Simulation summary

According to r²SCAN, trigonal Li2AuBi (P-3m1, no. 164) has an atomic volume of 20.9 Å³/atom. Measurements on Li2AuBi (F-43m) find a volume of 18.38 Å³/atom (diffraction). According to r²SCAN, tetragonal Zr3Al2 (P42/mnm, no. 136) has a maximum local moment m_max of 0.09 μ_B, a saturation magnetic polarisation Js of 0.03 T, a modulus of the electron spin polarization P(EF) of 6 % and an energy of the lowest non-ferromagnetic order relative to the ferromagnetic state of 1 meV per magnetic atom. At the HSEsol level, tetragonal RbLiZn3S4 (I-4m2, no. 119) shows a theoretical bandgap energy of 2.37 eV. According to r2SCAN+rVV10, rhombohedral LuBrF (R-3m, no. 166) has a formation energy of -2.65 eV per atom. According to r²SCAN, Co3GeSi2 (Pnma) has a density ρ of 7.05 g/cm³, a formation energy with respect to competing phases of 49 meV/atom, an E_coh of 4.87 eV per atom and a total density of states (TDOS) at EF of 0.03 per eV per atom. According to r²SCAN, tetragonal Ti3Co5B2 (P4/mbm, no. 127) has a maximum local moment m_max of 0.97 μ_B, a saturation magnetic polarisation Js of 0.00 T, a modulus of the electron spin polarization P(EF) of 0.0 % and an energy of the lowest non-ferromagnetic order relative to the ferromagnetic state of -8 meV per magnetic atom. At the r²SCAN level, orthorhombic LuOs2B3 (Cmcm, no. 63) shows an atomic volume of 11.1 Å³/atom. According to an independent-particle absorption spectrum (r2SCAN, shifted to HSE06's gap), tetragonal MgZrN2 (I41/amd, no. 141) (gap: HSE06, wavelength: 589, thickness: 500) has a theoretical offset of the absorption edge above Eg of 1.02 eV, a polarization-dependent absorption edge shift of 0.18 eV, an α at λ = 589 nm of 0.04 per μm, a theoretical maximum solar cell efficiency for a film 500 nm thick of 6.4 %, a n at 589 nm of 2.93 and a Δn at 589 nm of 0.089.